Calculations on the (010) face of Al$_3$GaAs$_4$ in Cm (9.9 Å film) with DFT-r2SCAN (remark: doubtful: it includes the strain energy of another functional's geometry) yield a specific surface energy of 0.75 J/m2.
Calculations on a neutral Ti-on-Sb antisite in W$_3$Ti$_3$Sb$_2$ in R32 (32-atom cell) with DFT-PBEsol yield an average outward movement of the atoms coordinating the defect site of -0.041 angstrom and a largest displacement magnitude among host-lattice atoms of 0.063 angstrom.
Calculations on a Ti atom occupying a Ga lattice site (site 1 of 2) in defect chalcopyrite Ga$_2$HgSe$_4$ (10% Ti) with DFT-PBE yield a net spin magnetic moment per cell of 0.926 μ_B and a largest on-site spin moment of 0.603 μ_B.
Calculations on TiZrSi4 in Pm with DFT-PBEsol yield a DOS within ~0.4 eV of E$_F$ of 0.274 states/eV per atom.
Calculations on Ti$_2$ZrHfS$_8$ in P2 with WC yield a mixing energy relative to ZrTiS$_4$ and HfTiS$_4$ in the P21212 structure of 0.284 meV/atom.
Calculations on the (11-20) surface of MgCdSTe in P3m1 (4.3 Å film) with DFT-PBEsol yield an average nearest-neighbor distance of 2.486 angstrom, a distance between the top and bottom atomic planes of the slab of 3.038 angstrom and a shortest interatomic distance of 2.378 angstrom.
With DFT-r2SCAN, we obtain for Al$_4$CuCo in I422 a DOS within ~0.4 eV of E$_F$ of 0.450 states/eV per atom.
Calculations on an In atom occupying a Zn lattice site in ZnMgO$_2$ in Cm (under -1.5% of biaxial strain in the (10-10) plane ({211} on the underlying cubic axes), 1 in 9) with DFT-PBE (remark: doubtful: it includes the strain energy of another functional's geometry) yield a ΔE$_{sub}$ of 1.29 eV.
Calculations on a sheet of HfPtS4 in C2/m (2 layers) with PBE+D3(BJ) yield an ionization potential of 6.11 eV.
Calculations on SeS in P4/mmm with PW91 (remark: doubtful: it includes the strain energy of another functional's geometry) yield an enthalpy of mixing ΔH$_{mix}$ with respect to pure Pm-3m sulfur and Pm-3m selenium of 10.22 meV/atom.
With r2SCAN+rVV10, we obtain for an ultrathin sheet of GeIn$_2$Te$_4$ in R3m (1 layer) (remark: doubtful) a workfunction of 5.28 eV.
Calculations on ZrSSe in P-3m1 with PBE+D3(BJ) yield an atomic volume of 23.1 A^3/atom.
Calculations on PbSi$_3$CGe$_3$ in Cm with DFT (LDA) (remark: doubtful) yield a DOS within ~0.2 eV of E$_F$ of 0.055 states/eV per atom.
Calculations on the (11-20) face of Mo$_2$MnMgN$_4$ in P-3m1 (4.3 Å film) with DFT-PBEsol yield a specific surface energy of 2.98 J/m2.
With PW91, we obtain for a (0001)-oriented film of IrRu$_2$ (about 13 Å thick ({111} on the underlying cubic axes), with Ag for the outermost Ru) a workfunction of 4.89 eV.
With PET-OMat-S (machine-learned potential), we obtain for an In atom occupying a Sn lattice site (site 2 of 2) in Ge$_2$Sn in P3m1 (1 in 8) a ΔE$_{sub}$ of 0.31 eV.
Calculations on an As atom occupying a Ge lattice site in PtGe$_2$ in Pnnm (1 in 16) with DFT-PBE (remark: doubtful: it includes the strain energy of another functional's geometry) yield a ΔE$_{sub}$ of -0.07 eV.
With DFT (LDA), we obtain for a (110)-oriented film of InTe (about 13 Å thick, with Pb for the outermost In) a workfunction of 4.30 eV.
Calculations on an ultrathin sheet of Ga$_2$TeSe in R3m (3 layers) with r2SCAN+D4 yield a computed band gap of 0.86 eV. Measurements on GaTe0.5Se0.5 (alloy, monoclinic, C2/m) find a band gap of 1.8 eV (nanostructure, photoluminescence).
Calculations on ScAgBr$_4$ in R-3m with PBE+D3(BJ) yield an a-axis lattice constant of 3.821 angstrom and a c of 36.39 angstrom.
Calculations on HgCdSSe in P3m1 with PET-OMAD-S (machine-learned potential) yield a ΔH$_f$ of -0.38 eV/atom.
Calculations on an As atom occupying a Te lattice site (site 5 of 6) in ZnMgTe$_2$ in P3m1 (16.7% As) with DFT-PBEsol yield an a-axis lattice constant of 4.320 angstrom, an avg. dopant–NN distance (4 neighbors) of 2.593 angstrom and a change in average atomic volume of -3.393 %.
Calculations on the (100) face of GaFe$_2$As in P2$_1$ (4.5 Å film) with DFT-PBE (remark: doubtful: it includes the strain energy of another functional's geometry) yield a specific surface energy of 0.99 J/m2.
Calculations on Ga$_5$AlAs$_6$ in P31m with DFT-PBE yield an atomic volume of 23.7 A^3/atom.
With r2SCAN+D3(BJ), we obtain for TeSeO$_6$ in C2 a mean spacing of neighbouring layers of 4.682 angstrom.
Calculations on InGaAlAs3 in P3m1 with PBE+D3(BJ) (remark: doubtful: the gap is so narrow that the bands may be inverted) yield a directionally averaged hole effective mass (harmonic mean) of 0.064 m_e.
Calculations on a Pd atom occupying a Zr lattice site (site 1 of 2) in Zr$_3$HfO$_8$ in Immm (1 in 6) with DFT-PBE yield a ΔE$_{sub}$ of 9.94 eV.
Calculations on the (11-20) face of Ga$_2$AsSb in P3m1 (8.3 Å film) with DFT-r2SCAN yield a specific surface energy of 0.47 J/m2.
With DFT-PBE, we obtain for a Ba atom occupying a Sr lattice site in HfSrP$_2$ in R-3m (1 in 7) a DOS within ~0.4 eV of E$_F$ of 0.169 states/eV per atom.
With DFT-PBE, we obtain for the (110) face of rocksalt PbTe in Fm-3m (18.2 Å film) an E$_{vac}$ − E$_{CBM}$ of 3.73 eV. As measured, PbTe (cubic, Fm-3m) has an electron affinity of 4.6 eV (298 K).
Calculations on CuNb in P6$_3$/mmc with RPBE (remark: doubtful) yield a DOS within ~0.2 eV of E$_F$ of 0.594 states/eV per atom and a Fermi velocity averaged over the Fermi surface of 2.851 10⁵ m/s.
Calculations on a neutral Sr interstitial in SrAl2Si2 in P-3m1 (45-atom cell, from the pure elements) with PET-OMAD-S (machine-learned potential) yield an E$_{form}$ of 1.03 eV.